CHGNet 0.3.0 (machine-learned potential) predicts that Th2Sb2TeSe (space group P21/m) (at 3 GPa) has a volume of 27.1 Å^3/atom.
PBE+D3 gives CsCu2I3 (space group Cmcm, orthorhombic) a volume of 35.2 Å^3/atom. In experiments on it, the volume is 34.94 Å³/atom (diffraction).
PBE predicts that ordered Mg0.5Cd0.25Zn0.25O (space group P3m1, trigonal) (+3.6% biaxial strain in the (11-20) plane) has a volume of 13.9 Å^3/atom.
r2SCAN predicts that Ga2ScAlO6 (space group P1) (+1% biaxial strain in the (100) plane) has a volume of 10.9 Å^3/atom.
r2SCAN gives LuYIn2O6 (space group Imm2, orthorhombic) a volume of 13.2 Å^3/atom.
MACE-MPA-0 (machine-learned potential) predicts that ordered Ba0.5Sr0.5GeS3 (space group P-6m2, hexagonal) has a volume of 23.7 Å^3/atom.
PET-OMat-S (machine-learned potential) gives Zr2Hf3 (space group R-3m) a volume of 22.5 Å^3/atom.
PET-OMat-S (machine-learned potential) predicts that TaV3O8 (space group Pmmm, orthorhombic) has a volume of 10.9 Å^3/atom.
PBE predicts that zinc germanium nitride (ZnGeN2) (space group R-3m, rhombohedral) has a volume of 9.9 Å^3/atom. As measured, ZnGeN2 (Pna21) has a volume of 11.40 Å³/atom (diffraction).
PBE gives hexagonal close-packed technetium a volume of 14.4 Å^3/atom. When it is measured, the volume is 14.30 Å³/atom (diffraction).
GFN1-xTB (tight binding) gives In7N5As2 (space group R3m) a volume of 19.0 Å^3/atom.
PET-OMat-S (machine-learned potential) gives zeta-Fe2N-type ditungsten carbide a volume of 12.7 Å^3/atom.
LDA predicts that O3-sodium cobalt oxide (space group R-3m, rhombohedral) has a volume of 9.0 Å^3/atom.
PBE+U predicts that Cr3P2O8 (space group P21/c, monoclinic) has a volume of 12.4 Å^3/atom.
PBEsol predicts that ordered Sn0.5Ge1.5SiN4 (space group Pm, monoclinic) (-1% uniaxial strain along [100]) has a volume of 12.2 Å^3/atom.
r2SCAN gives ordered InAs0.5P0.5 (space group P3m1, trigonal) (-1% biaxial strain in the (0001) plane) a volume of 26.7 Å^3/atom.
PBEsol predicts that ordered Ba0.5Sr0.5TiO3 (space group Amm2, orthorhombic) has a volume of 12.3 Å^3/atom.
revTPSS gives rutile GeO2 (space group P42/mnm) (-1% biaxial strain in the (001) plane) a volume of 9.2 Å^3/atom. In the lab, unstrained GeO2 (P42/mnm) shows a volume of 9.22 Å³/atom (diffraction).
MACE-MPA-0 (machine-learned potential) gives Fe3Co3Pt2 (space group Pmmm) (+0.75% uniaxial strain along [100]) a volume of 12.8 Å^3/atom.
GFN1-xTB (tight binding) gives ordered CoGe0.25Si0.75 (space group P21, monoclinic) (+3.6% uniaxial strain along [010]) a volume of 12.7 Å^3/atom.
MACE-MPA-0 (machine-learned potential) predicts that TiTaSi2 (space group P-6m2, hexagonal) has a volume of 15.5 Å^3/atom.
PBE predicts that InAsS2 (space group P-6m2, hexagonal) has a volume of 24.2 Å^3/atom.
r2SCAN gives CuCd2GaS4 (space group I-42m, tetragonal) (-3.6% biaxial strain in the (100) plane) a volume of 21.2 Å^3/atom.
LDA predicts that PdPt5 (space group P-6m2, hexagonal) has a volume of 14.8 Å^3/atom.
r²SCAN+rVV10 predicts that CaCo2O4 (space group Pmmn, orthorhombic) has a volume of 10.6 Å^3/atom.
LDA gives cadmium chloride (CdCl2) (space group R-3m, rhombohedral) a volume of 22.2 Å^3/atom. In the lab, CdCl2 (R-3m) shows a volume of 24.94 Å³/atom (diffraction).
PET-OMAD-S (machine-learned potential) predicts that NiAuMg2 (space group P4/mmm) (-1% biaxial strain in the (110) plane) (remark: doubtful: it relaxed to a cell whose proportions differ from the given one's by over 8%) has a volume of 15.4 Å^3/atom.
PBEsol gives CdZnTe2 (space group P3m1) a volume of 31.0 Å^3/atom.
PBE predicts that HfTi3O8 (space group Cmmm) has a volume of 11.2 Å^3/atom.
PBEsol predicts that cadmium selenite (CdSeO3) (space group Pnma, orthorhombic) has a volume of 13.5 Å^3/atom. Measurements on it find a volume of 13.43 Å³/atom (298 K, diffraction).
PBE gives ordered Hg0.25Zn0.75S (space group P3m1, trigonal) (-0.75% biaxial strain in the (0001) plane) a volume of 21.5 Å^3/atom.
PBEsol predicts that ordered In0.5Al0.5P0.5As0.5 (space group R3m, rhombohedral) has a volume of 24.1 Å^3/atom.